Computed values

| Crystal | Space group | System | experiment | Functional | Remark | Result |
|---|---|---|---|---|---|---|
| ZnO2 | Pa-3 | - | ZnO2 (Pa-3): band gap 4.5 eV (nanostructure, optical measurement) | DD-r2SCANH | - | calculated max. energy gap near E_F 5.785 eV; calculated electronic gap between occupied and empty levels 5.785 eV |
| MoO₂ | - | (110) slab, about 10 Å thick | - | optB88-vdW | - | density of electronic states g(E) within roughly 0.2 eV on either side of the Fermi level 0.436 states/eV per atom |
| tetragonal SrPd₂GeP | I4mm | - | - | r2SCAN+SOC | - | density of electronic states g(E) within roughly 0.4 eV on either side of the Fermi level 0.450 states/eV per atom |
| tetragonal TiAgCuAl | P4mm | neutral Al-site vacancy (VAl), 32-atom cell | - | vdW-DF-cx | - | density of electronic states g(E) within roughly 0.4 eV on either side of the Fermi level 0.775 states/eV per atom |
| orthorhombic SrCuCo₂F₈ | Cmmm | (010) slab, 10.8 Å film | - | r²SCAN | - | work function φ 5.67 eV |
| tetragonal YNi₄P₂ | P4₂/mnm | (001) slab, 8.9 Å film | - | r²SCAN | - | mean nearest-neighbour (NN) spacing 2.314 Å; slab thickness between the outermost nuclei 7.352 Å; smallest interatomic separation 2.180 Å |
| monoclinic CaAgGa₄ | C2/m | (001) slab, 15.5 Å film | - | r²SCAN | - | surface energy γ 0.99 J m⁻² |
| InGaSb2 | Pmc21 | (110) surface, 11.6 Å film | - | rev-vdW-DF2 | - | VBM depth below vacuum 4.58 eV |
| Sn5Ge5Si6 | Cm | - | - | N12 | - | calculated electronic gap between occupied and empty levels 0.000 eV |
| BiSbSeTe2 | R3m | - | - | PET-OMat-S+D3(BJ) (machine-learned potential) | - | E_form -0.21 eV atom⁻¹ |
| tetragonal Al₂PAs | I4̄2d | (110) slab, 7.9 Å film | - | HLE16 | - | E_vac − E_CBM 4.77 eV |
| TiHf2C2N | P3m1 | Se substituting for C (next to 3 Hf and 3 Ti), 1 in 8 | - | GGA-PBEsol | - | substitution energy E_sub 1.48 eV |
| Mn4N3 | I4/mmm | Cu substituting for Mn (5-fold site), 1 in 20 | - | GGA-PBEsol | - | substitution energy E_sub 1.64 eV |
| cubic YIn₇ | Fm3̄m | Mg atom occupying an In lattice site (MgIn) (next to 12 In), 1 in 28 | - | GGA-PBEsol | - | density of electronic states g(E) within roughly 0.4 eV on either side of the Fermi level 0.473 states/eV per atom |
| tetragonal HfTaN | P4/nmm | (100) slab, 6.5 Å film | - | HSE | - | work function φ 3.23 eV |
| orthorhombic La₂Y₂BiSb | Imma | - | - | optB88-vdW | - | calculated energy gap 0.00 eV |
| tetragonal PdGa₄Al | I4/mcm | neutral Pd-on-Ga antisite (PdGa), 24-atom cell | - | mBEEF | - | density of electronic states g(E) within roughly 0.4 eV on either side of the Fermi level 0.310 states/eV per atom |
| tetragonal TiVMo₆ | P4/mmm | Sn atom occupying a vanadium lattice site (Sn_V), 1 in 4 | - | r2SCAN+D3(BJ)-ATM | - | density of electronic states g(E) within roughly 0.4 eV on either side of the Fermi level 0.690 states/eV per atom |
| ZrS2Br2 | P-1 | sheet, 2 layers | - | HSE06+D3(BJ) | - | calculated energy gap 2.40 eV |
| hexagonal Li₂IrSi₃ | P6₃/mmc | (101̄0) slab, 12.9 Å film | - | HSE12 | doubtful: it includes the strain energy of another functional's geometry | surface energy γ 0.99 J m⁻² |
| Pd3Ni | I4/mmm | - | - | MEAM (force field) | - | average volume per atom 14.0 Å3/atom |
| MnCo3 | R-3m | - | - | GGA-PBEsol | doubtful | minimum optical phonon frequency ω_min at the Γ point (imaginary modes negative) 148.3 cm-1 |
| α-AgVO₃ | - | - | - | HSE | - | calculated energy gap 3.13 eV |
| FeOsIn6 | Pmn21 | - | - | TM | doubtful: the gap is so narrow that the bands may be inverted | hole effective mass (harmonic mean over directions) 1.024 m_e |
| YbPb3 | - | (111) film, about 8 Å thick, with In for the outermost Pb | - | r²SCAN | - | work function φ 3.71 eV |
| BaSrZn2SiSn | P3m1 | - | - | MACE-MPA-0 (machine-learned potential) | without LO-TO splitting | maximum zone-center phonon frequency (no LO-TO splitting) 197 cm-1 |
| hexagonal BaCaS₂ | P6₃/mmc | (112̄0) slab, 8.3 Å film | - | HISS | - | VBM depth below vacuum 4.86 eV |
| monoclinic Ba₄SrAu | P2₁/m | - | - | HISS | - | calculated energy gap 0.00 eV |
| orthorhombic Hf₃ZrCo₂ | Pmc2₁ | Ni atom occupying a Co lattice site (NiCo) (next to 5 Hf and 2 Zr), 1 in 8 | - | BEEF-vdW | - | density of electronic states g(E) within roughly 0.4 eV on either side of the Fermi level 0.793 states/eV per atom |
| rhombohedral V₃Mn₄Si | R3̄m | - | - | r2SCAN+rVV10 | doubtful | density of electronic states g(E) within roughly 0.4 eV on either side of the Fermi level 0.403 states/eV per atom; spin polarization P close to the Fermi level -71.09 %; max. atomic spin moment m_s 1.387 μ_B |
| trigonal Zn₃S₂Te | P3m1 | (112̄0) slab, 4.0 Å film | - | r²SCAN | - | VBM depth below vacuum 6.08 eV |
| Au8AgIn2 | Immm | - | - | GGA-PBEsol | - | density of electronic states g(E) within roughly 0.4 eV on either side of the Fermi level 0.320 states/eV per atom |